DFT results

When MnP-type cobalt monoarsenide (elements: metals) is calculated with r2SCAN, the minimum swap energy ΔE_swap over pairs of unlike atoms is 3.30 eV.
We ran r2SCAN+rVV10 on a (110) slab of K2PtTe3 (C2/m) (remark: perhaps lowered by a distortion) and found that its surface energy σ is 0.35 J/m^2.
We ran r2SCAN+rVV10 on La5Ga2Si2O4Cl2 (P-4m2) and found that its G is 39 GPa and its Young's modulus of elasticity is 100 GPa.
When V13S24 (C2/m) is calculated with r2SCAN, the G is 30 GPa and the Young's modulus of elasticity is 74 GPa.
We ran r2SCAN+rVV10 on ScSb3O6(PO4)2 (R-3m) and found that its net magnetic moment μ is 0.00 Bohr magnetons per atom.
Measurements on GeAs (monoclinic layered, C2/m) find a band gap of 0.8 eV (single crystal, 77 K, scanning tunnelling spectroscopy). We ran HSE06 on GeAs (germanium monoarsenide) (P6_3/mmc) and found that its theoretical bandgap is 0.60 eV.
We ran r2SCAN on MgNiGa2 (Cmcm) and found that its theoretical bandgap is 0.00 eV.
When Pb2BiO2I2F (P4/nmm) is calculated with r2SCAN+rVV10, the net magnetic moment μ is 0.00 Bohr magnetons per atom.
When NbMo2O8F (P21/m) is calculated with HSE06+D3, the net magnetic moment μ is 0.00 Bohr magnetons per atom.
When a (112) slab of Na2CaOsN4 (I-42m) is calculated with r2SCAN, the surface energy σ is 0.70 J/m^2.
We ran r2SCAN on a (103) slab of Be2GeSiN4 (I-42m) and found that its surface energy σ is 2.88 J/m^2.
When Pt3B (P222_1) is calculated with r2SCAN, the calculated density is 17.95 g/cm³, the energy relative to competing phases is -21 meV/atom, the cohesive energy is 6.02 eV atom⁻¹ and the total DOS at the Fermi energy is 0.46 per eV per atom.
We ran r2SCAN on CsW9N12 (P-62m) and found that its incompressibility is 134 GPa.
When Hf3CoCu5 (P-62m) is calculated with r2SCAN+rVV10, the calculated density is 11.46 g/cm³, the energy relative to competing phases is 130 meV/atom, the cohesive energy is 5.18 eV atom⁻¹ and the total DOS at the Fermi energy is 0.71 per eV per atom.
When alpha-silver gallate (R-3m) is calculated with r2SCAN, the G is 49 GPa and the Young's modulus of elasticity is 133 GPa.
When a (001) slab of GaClF2 (P-1) is calculated with r2SCAN+rVV10, the IE (semilocal DFT) is 8.21 eV and the E_vac − E_CBM (semilocal DFT) is 4.58 eV.
We ran r2SCAN on NiIrO4 (Cmmm) and found that its net magnetic moment μ is 0.00 Bohr magnetons per atom.
When ThSiS4 (I4_1/amd) is calculated with r2SCAN, the calculated density is 4.32 g/cm³, the energy relative to competing phases is 48 meV/atom and the cohesive energy is 5.23 eV atom⁻¹.
When (NH4)2ThW6(HS3)2(S2)4S2Cl12 (P-1) is calculated with HSE06+D3, the formation energy from the elements is -0.75 eV atom⁻¹.
When PbMoO4 (lead(II) molybdate) (I4_1/amd) is calculated with HSE06, the theoretical bandgap is 3.97 eV.
When Na3Ga3Sb4O12 (I-43d) is calculated with r2SCAN, the atomic volume is 18.5 Å³/atom.
We ran r2SCAN on TiCu2Si2 (I4/mmm) and found that its formation energy from the elements is -0.30 eV atom⁻¹.
We ran r2SCAN on GeSi2N4 (I-42d) and found that its formation energy from the elements is -0.82 eV atom⁻¹.
When BaSrLaAlO5 (Fmmm) is calculated with PBEsol ΔSCF, scaled to measurement, the est. first 4f-to-5d transition energy of Ce(III) in absorption is 2.78 eV.
We ran r2SCAN+rVV10 on ordered GaSb0.5P0.5 (I-42d) and found that its incompressibility is 71 GPa.
We ran HSE06 on KB4CN3 (P6_3/mmc) and found that its theoretical bandgap is 2.53 eV.
We ran r2SCAN on a (111) slab of ScNi3 (Cmcm) and found that its surface energy σ is 2.08 J/m^2.
We ran r2SCAN on K2PdAs2S5 (Cmcm) and found that its calculated density is 3.06 g/cm³, its energy relative to competing phases is 78 meV/atom and its cohesive energy is 3.27 eV atom⁻¹.
In experiments on AgNiO2 (2H hexagonal, charge-ordered sqrt3 x sqrt3 cell, P6322), the ordered moment is 1.522 μB (for Ni, 4 K, neutron powder diffraction). We ran r2SCAN on delafossite silver nickel oxide (R-3m) (remark: the magnetic order is undecided) and found that its highest magnetic moment on any atom is 0.98 μB, its saturation magnetic polarisation J_s is 0.26 T, its spin polarization ratio at the Fermi energy (absolute value) is 100 % and its energy of the lowest non-ferromagnetic order relative to the ferromagnetic state is 1 meV per magnetic atom.
We ran r2SCAN on Ac3BC2N (P2/m) and found that its net magnetic moment μ is 0.00 Bohr magnetons per atom.
We ran r2SCAN+rVV10 on Ba3Ag2O2 (Pnma) and found that its formation energy from the elements is -1.50 eV atom⁻¹.
When Cu6PtO8 (P2/m) is calculated with HSE06, the calculated density is 6.29 g/cm³ and the energy relative to competing phases is 105 meV/atom.